{"compound": "ditantalum silicide (Ta2Si)", "space_group": "#62", "system": "(100)-oriented surface, film thickness 16.8 Å", "method": "MS-PBEl", "remark": "doubtful: it includes the strain energy of another functional's geometry", "γ_surf [J m-2]": 3.30}
{"compound": "(100) Ni2Pt surface", "space_group": "#12", "system": "film thickness 7.7 Å", "method": "N12", "remark": "doubtful: it includes the strain energy of another functional's geometry", "γ_surf [J m-2]": 2.33}
{"compound": "YTaO4", "space_group": "Pmn21", "system": "(100) surface, 3.5 Å film", "experiment": "bulk YTaO4 (C2/c): band gap = 5.0 eV (transmittance)", "method": "HSE06 hybrid DFT", "computed minimum direct band gap [eV]": 5.304}
{"compound": "MoCo5", "space_group": "P-62m", "system": "(10-10) surface, 7.5 Å film", "method": "HSE06 hybrid DFT", "remark": "doubtful: it includes the strain energy of another functional's geometry", "γ_surf [J m-2]": 1.59}
{"compound": "spinel GeCu2O4", "system": "substitutional Se impurity at the O site (Se_O), substituted fraction x = 1/16", "method": "HSE06 hybrid DFT", "remark": "doubtful: it includes the strain energy of another functional's geometry", "substitution energy [eV]": 3.56}
{"compound": "(110) Sn4Sr surface", "space_group": "#63", "system": "film thickness 13.7 Å", "method": "HSE06 hybrid DFT", "work function φ [eV]": 3.43}
{"compound": "AgSc3Mg4", "space_group": "#123", "system": "substitutional Cd impurity at the Sc site (Cd_Sc) (14-fold site), substituted fraction x = 1/12", "method": "DFT (PBEsol)", "density of states within about 0.4 eV of the Fermi energy [states/eV per atom]": 0.807}
{"compound": "ThBa2Li2S5", "space_group": "#12", "method": "SevenNet-l3i5 (machine-learned potential)", "remark": "without LO-TO splitting", "top zone-centre optical mode [cm-1]": 426}